First-principles data

With DD-RSH-CAM with spin-orbit coupling, we obtain for ZnS2 (Pa-3) a calculated electronic band gap of 2.8 eV. Experimentally, ZnS2 (Pa-3) has a band gap of 2.7 eV.

With r2SCAN+D4, we obtain for LuSBr (Pmmn) a calculated electronic band gap of 3.2 eV.

Calculations on Mg3NF3 (Pm-3m) with HSE06 yield a calculated electronic band gap of 5.4 eV.

With HSE06, we obtain for PbLu3V4O16 (I-4) a calculated electronic band gap of 1.6 eV.

Calculations on β-V2O5 (P2_1/m) with HSE06 yield a calculated electronic band gap of 2.9 eV. In experiments on V2O5 (Pmmn), the band gap is 2.06 eV (powder, diffuse reflectance).

Calculations on Ba2ZnTeO6 (Fm-3m) with HSE06 yield a calculated electronic band gap of 2.6 eV. Measurements on Ba2ZnTeO6 (12-layer polytype, R-3m) find a band gap of 3.52 eV (powder, UV-visible absorption).

Calculations on GdY2Pd3 (P4/mmm) with r2SCAN yield a calculated electronic band gap of 0.0 eV.

With PBE, we obtain for LiLa3 (Pm-3m) a calculated electronic band gap of 0.0 eV.

With HSE06, we obtain for Li2PtO3 (C2/m) a calculated electronic band gap of 3.7 eV. In experiments on it, the band gap is 2.3 eV (UV-visible reflectance).

Calculations on Ba3Pd8 (P-4m2) with r2SCAN yield a calculated electronic band gap of 0.0 eV.

Calculations on zircon-type ThSiO4 with DD-r2SCANH with spin-orbit coupling yield a calculated electronic band gap of 8.4 eV.

With HSE06, we obtain for Nb3Ru2CuSn3 (Imm2) a calculated electronic band gap of 0.7 eV.

Calculations on Tl2AgPS4 (C222) with rev-vdW-DF2 yield a calculated electronic band gap of 1.3 eV.

Calculations on Na2SrMgV2O8 (P-3m1) with r2SCAN yield a calculated electronic band gap of 4.0 eV.

Calculations on ZnCl2 (I-42d) with HSE06 yield a calculated electronic band gap of 5.5 eV.

Calculations on BeAu2I4 (I4_1/a) with HSE06 yield a calculated electronic band gap of 2.8 eV.

With r2SCAN, we obtain for YAgSn2 (P4/mmm) a calculated electronic band gap of 0.0 eV.

Calculations on Cu2WSe4 (I-42m) with vdW-DF-cx yield a calculated electronic band gap of 1.2 eV.

With HSE06, we obtain for ZrNF (R-3m) a calculated electronic band gap of 3.2 eV.

With r2SCAN, we obtain for Ti2Cd4N (P-3m1) a calculated electronic band gap of 0.0 eV.